Formula  Space group  Case  Functional  Remark  Result  observed
LaLuNb2O8  Cm  +1% biaxial strain in the (001) plane  PBEsol  without LO-TO splitting  top zone-centre optical mode 849 cm-1  -
monoclinic Al2S2ClBr  Cm  +2.4% biaxial (010) strain at constant perpendicular cell length  r2SCAN+D3(BJ)  without LO-TO splitting  top zone-centre optical mode 568 cm-1  -
hexagonal H  P6_3/mmc  pressure: 4 GPa  HSE06+D3  doubtful: two programs disagree under rVV10  calculated Eg (direct) 8.921 eV  H2 (solid, P63/mmc): optical gap = 10.9 eV (electronic excitation threshold at zero pressure)
rhombohedral CSi3  R-3m  -  HSE06  -  volume per atom 14.7 Å³ per atom  -
trigonal Se  P3121  +1% uniaxial strain along [0001]  r2SCAN+D3(BJ)  -  min. optical phonon freq. at Γ (imag. as negative) 106.9 cm-1; orientation-averaged phonon thermal conductivity at 300 K 2.321 W/m·K; lattice thermal conductivity perpendicular to the c axis at 300 K 0.940 W/m·K; c-axis component of the lattice thermal conductivity tensor at 300 K 5.084 W/m·K; lattice thermal conductivity (κxx + κyy + κzz)/3 at 300 K with one isotope per element 2.367 W/m·K  unstrained Se (P3121): thermal conductivity = 2 W/(m K) (298 K), thermal conductivity = 0.0137 W/(cm K) (in the basal plane, 273.2 K); unstrained Se (gray, P3121): thermal conductivity = 4.52 W/(m K) (along c, 300 K)
monoclinic SiO2  C2  -  HSE06  -  calculated Eg 7.59 eV  SiO2 (phase not stated): band gap = 8.8 eV (approximate value)
Ti8Mo2NiPt  I4/mmm  -  vdW-DF3-opt2  -  volume per atom 15.4 Å³ per atom  -
ilmenite CdSnO3  R-3  -0.75% strain applied along the [11-20] axis  GW (G0W0 from PBE)  -  calculated Eg 2.32 eV  unstrained CdSnO3 (ilmenite, R-3): band gap = 3.07 eV
cubic Pt4Si5Ge3  P-43m  -  r2SCAN  -  D(E) averaged from about 0.4 eV below to about 0.4 eV above EF 0.312 states/eV per atom; ω_max(Γ) of the simulation cell 360.8 cm-1; enthalpy of mixing ΔH_mix from the Fm-3m end members PtSi2 and PtGe2 25.11 meV per atom  -
cubic Te  Pm-3m  pressure: 1.5 GPa  MS-PBEl  -  calculated Eg 0.00 eV  Te (hexagonal, P3121) at ambient pressure: band gap = 0.33 eV
rhombohedral CdAlPSe  R3m  -  PBEsol  -  volume per atom 23.6 Å³ per atom  -
trigonal ZrMn2O6  P-31m  -  SCAN+rVV10  not the ground state  total magnetic moment per atom 0.67 μB per atom  -
ZrSn3O8  Cm  -  rigid-ion Morse (force field)  -  volume per atom 14.3 Å³ per atom  -
trigonal ScLa  P-3m1  -  r2SCAN  -  in-plane ρλ product 12.79 10⁻¹⁶ Ω m²; (ρλ)_c 17.76 10⁻¹⁶ Ω m²  -
tetragonal Rh2NiGe  P4/mmm  -  PET-OMat-S (machine-learned potential)  -  second-order elastic constant C44 102.4 GPa; Poisson's ratio (Voigt–Reuss–Hill average) 0.339; vL (polycrystal) 5.398 km s⁻¹; vt (polycrystal) 2.664 km s⁻¹; θD^el 375.7 K  -
hexagonal NaLuO2  P6_3/mmc  -  HSE06  -  volume per atom 13.4 Å³ per atom  -
tetragonal Pd2NiGa  P4/mmm  -  HSE06  without LO-TO splitting  top zone-centre optical mode 235 cm-1  -
monoclinic CaZn2Ge2  C2/m  fixed SrZn2Ge2 cell  HSE06  -  calculated Eg 0.00 eV  -
rhombohedral MnRu4Ga3  R-3m  fixed MnCo4Ga3 cell  r2SCAN  -  D(E) averaged from about 0.2 eV below to about 0.2 eV above EF 0.568 states/eV per atom; DOS spin polarization near EF 28.45 %; largest single-site spin moment (m_max) 2.650 Bohr magnetons  -
tetragonal TiSnS4  I-4  -  LDA  -  directionally averaged hole effective mass (harmonic mean) 0.710 m_0  -
RhGa3  Pm-3m  -  SCAN  doubtful  mean carrier speed at the Fermi energy 4.321 10⁵ m/s  -
monoclinic GeSi3  C2/m  -  PBEsol  without LO-TO splitting  top zone-centre optical mode 499 cm-1  Si0.75Ge0.25 (diamond-type random alloy, Fd-3m): highest zone-centre phonon = 502 cm⁻¹ (film, 300 K, Raman scattering)
tetragonal Ta2VPt  P4/mmm  -  MACE-MPA-0 (machine-learned potential)  -  min. optical phonon freq. at Γ (imag. as negative) 81.70 cm-1  -
orthorhombic LaScPt2  Amm2  -  optB86b-vdW  -  calculated Eg 0.00 eV  -